When Sc2MgAg3 (P4/mmm) is calculated with r2SCAN, the ΔEf is -0.2 eV atom⁻¹.

When MnW3(PO4)6 (R3) is calculated with HSE06, the calculated band gap Eg is 1.2 eV.

When CeAg2SnBr8 (cerium silver tin bromide) (P2/m, no. 10) is calculated with r2SCAN+rVV10, the local magnetic moment on Ce is 0.80 μ_B.

When WSeS (P-3m1, no. 164) is calculated with HSE06, the calculated band gap Eg is 1.4 eV. Experiment gives WSeS (P3m1) an optical gap of 1.9 eV (film, 1 layer, 0 K, photoluminescence).

When BaBi2F12 (P1) is calculated with r2SCAN+rVV10 shifted to the HSE06 gap, the RI at 589 nm (25° from the c axis) is 1.59, the refractive index at 589 nm for light polarized at 12° to b is 1.61 and the refractive index for 589 nm light polarised at an angle of 45° to the a-axis is 1.62.

We ran r2SCAN on BaCaAgF7 (barium calcium silver fluoride) (P21/c, no. 14) and found that its B/G is 2.51, its longitudinal elastic wave velocity (vl) is 4.07 km/s, its transverse acoustic velocity is 2.08 km/s, its average sound velocity is 2.33 km/s, its TD is 281 K and its κL,min is 0.75 W m⁻¹ K⁻¹.

We ran r2SCAN on EuMgZn (P-62m) and found that its density of states at the Fermi level is 0.90 per eV per atom.

When YSc4Ni5 intermetallic (P4/mmm, no. 123) is calculated with r2SCAN, the free-carrier plasma frequency is 5.02 eV, the √⟨v_F²⟩ is 5.14 ×10⁵ m/s, the ρλ is 10.5 ×10⁻¹⁶ Ω m², the min. plasma freq. is 2.95 eV, the Drude plasma energy (maximum over directions) is 5.78 eV and the electrical resistivity times electron mean free path (ρ·λ) for transport along the best axis is 8.09 ×10⁻¹⁶ Ω m².

We ran r2SCAN+U on YScCr2O6 (yttrium scandium chromium oxide) (R3, no. 146) and found that its second-order elastic constant C15 is -4.4 GPa.

We ran r2SCAN on Zr6CoRh intermetallic (I4/mmm, no. 139) and found that its density of states at the Fermi level is 0.68 per eV per atom.

We ran r2SCAN with spin–orbit coupling on Ca6N2Se3 (R-3c, no. 167) and found that its valence-band spin-splitting energy is 0.00 meV, its k-linear spin-splitting coefficient of the valence band is 0.00 eV Å, its SOC-induced conduction-band spin splitting is 0.00 meV and its coefficient α of the linear-in-k spin splitting in the conduction band is 0.00 eV Å.

When SrBiOsO6 (strontium bismuth osmium oxide) (P-31c, no. 163) is calculated with r2SCAN, the Sr-site Vzz is -1.10 ×10²¹ V/m², the asymmetry parameter η of the Sr EFG tensor is 0.00, the size of the Sr NMR quadrupolar coupling CQ is 8.15 MHz, the highest-frequency Sr NQR line is 1.36 MHz, the Bi-site Vzz is 17.6 ×10²¹ V/m² and the asymmetry parameter η of the Bi EFG tensor is 0.00.

When Rh3PdSn4 (Pm) is calculated with r2SCAN, the free-carrier plasma frequency is 4.74 eV, the √⟨v_F²⟩ is 6.26 ×10⁵ m/s, the ρλ is 14.9 ×10⁻¹⁶ Ω m², the min. plasma freq. is 3.04 eV, the Drude plasma energy (maximum over directions) is 5.92 eV and the electrical resistivity times electron mean free path (ρ·λ) for transport along the best axis is 9.99 ×10⁻¹⁶ Ω m².

When Fe5Ni6Zn intermetallic (Immm, no. 71) is calculated with r2SCAN, the volume magnetization μ0M is 1.58 T and the DOS spin polarization at EF is -55 %.

When CuMnTeS (R3m) is calculated with r2SCAN, the NN Cu–S separation is 2.26 Å, the NN Mn–S separation is 2.39 Å and the NN Cu–Te separation is 2.54 Å.

When Ni9InAl2 intermetallic (P4/mmm, no. 123) is calculated with r2SCAN, the mean Bader charge on nickel atoms is -0.51 e, the mean Bader charge on indium atoms is 0.55 e and the mean Bader charge on aluminum atoms is 2.03 e.

We ran r2SCAN shifted to the HSE06 gap on NaBN2H6 (P21/c, no. 14) and found that its refractive index extrapolated to infinite wavelength is 1.56, its electronic contribution to the dielectric constant is 2.44, its real refractive index (589 nm) is 1.58, its birefringence Δn at long wavelengths is 0.041, its 589 nm birefringence is 0.041 and its Vd is 46.

When C20H12B2Br2 (P21/c, no. 14) is calculated with r2SCAN+rVV10, the formation energy relative to the convex hull is 128 meV atom⁻¹, the E_coh is 5.52 eV atom⁻¹ and the ρ is 1.87 g/cm^3.

We ran r2SCAN on K3Ac2PuO6 (potassium actinium plutonium oxide) (C2/m, no. 12) and found that its effective mass mn* for electrons 5° away from the a axis is 0.87 m₀, its electron effective mass in a direction tilted 5 degrees from the perpendicular to the ab plane is 1.1 m₀ and its b-axis electron effective mass is 1.9 m₀.

When NiGe4 (nickel germanide) (P4/mmm, no. 123) is calculated with r2SCAN+rVV10, the size of the Ge NMR quadrupolar coupling CQ is 25.6 MHz and the highest-frequency Ge NQR line is 4.24 MHz.

We ran r2SCAN+rVV10 on C10H14CoN2O10P2 (P21/c, no. 14) and found that its 2p orbital population per N atom (occupied states) is 2.2, its DOS-weighted average of E − E_VBM over occupied N 2p states is -7.75 eV, its 1s orbital population per H atom (occupied states) is 0.5, its DOS-weighted average of E − E_VBM over occupied H 1s states is -7.50 eV, its 3d orbital population per Co atom (occupied states) is 7.2 and its DOS-weighted average of E − E_VBM over occupied Co 3d states is -1.84 eV.

We ran r2SCAN+rVV10 on Cs3Ho2YS6 (cesium holmium yttrium sulfide) (C2/m, no. 12) (remark: 4f levels left out) and found that its formation energy relative to the convex hull is 3 meV atom⁻¹ and its ρ is 4.93 g/cm^3.

We ran r2SCAN on Cr2RuN (chromium ruthenium nitride) (R3m, no. 160) and found that its ε2^inter(0.5 eV) is 88, its ε2^inter(0.75 eV) is 57, its ε2^inter(1 eV) is 48, its ε2^inter(1.25 eV) is 42, its ε2^inter(1.5 eV) is 39 and its ε2^inter(2 eV) is 37.

We ran HSE06 on C12H10O2 (P-1, no. 2) and found that its calculated smallest valence-to-conduction band separation at the same k-point is 4.11 eV and its calculated band-gap energy (incl. SOC) is 4.09 eV.

We ran r2SCAN+rVV10 shifted to the HSE06 gap on ordered SrSe0.75S0.25 (R-3m, no. 166) and found that its refractive index extrapolated to infinite wavelength is 2.15, its electronic contribution to the dielectric constant is 4.61, its real refractive index (589 nm) is 2.24, its birefringence Δn at long wavelengths is 0.001, its 589 nm birefringence is 0.001 and its Vd is 16.

When brownmillerite-type Sr2MnGaO5 is calculated with r2SCAN+U, the 3d orbital population per Mn atom (occupied states) is 4.9, the DOS-weighted average of E − E_VBM over occupied Mn 3d states is -3.37 eV, the 4s orbital population per Ga atom (occupied states) is 0.5, the DOS-weighted average of E − E_VBM over occupied Ga 4s states is -5.32 eV, the 4p orbital population per Ga atom (occupied states) is 0.8 and the DOS-weighted average of E − E_VBM over occupied Ga 4p states is -2.94 eV.

When NaPtIrO6 (sodium platinum iridium oxide) (P-31c, no. 163) is calculated with r2SCAN, the Néel transition temperature is 63 K, the mean-field ordering temperature is 79 K, the Curie-Weiss temperature θCW is 61 K, the magnon bandwidth is 31 meV, the maximum spin-wave velocity is 5.8 km/s and the velocity of the slowest spin waves is 1.8 km/s.

When KZn(CO3)F (P-6c2, no. 188) is calculated with r2SCAN, the me* is 0.60 m₀.

When SmBrClF (R3m, no. 160) is calculated with HSE06 (remark: 4f levels left out), the calculated smallest valence-to-conduction band separation at the same k-point is 5.29 eV.

We ran r2SCAN on BaLaIr4Ge4 (P4/mmm) and found that its unscreened Drude plasma frequency ħω_p is 3.33 eV, its minimum Drude plasma frequency over polarization directions is 2.79 eV, its lowest plasmon energy is 13.56 eV, its percentage of solar radiation absorbed by an opaque slab is 51 %, its T_vis of a 10 nm film is 32 % and its width of the energy range where the principal components of Re ε differ in sign is 0.20 eV.

When SnPO4 (P21/c, no. 14) is calculated with r2SCAN, the average Bader volume of Sn is 16.0 Å^3, the average Bader volume of P is 2.8 Å^3 and the average Bader volume of O is 15.3 Å^3.

When Tl2PrScTe4 (P2/m) is calculated with HSE06 (remark: 4f levels left out), the calculated band gap Eg is 0.6 eV.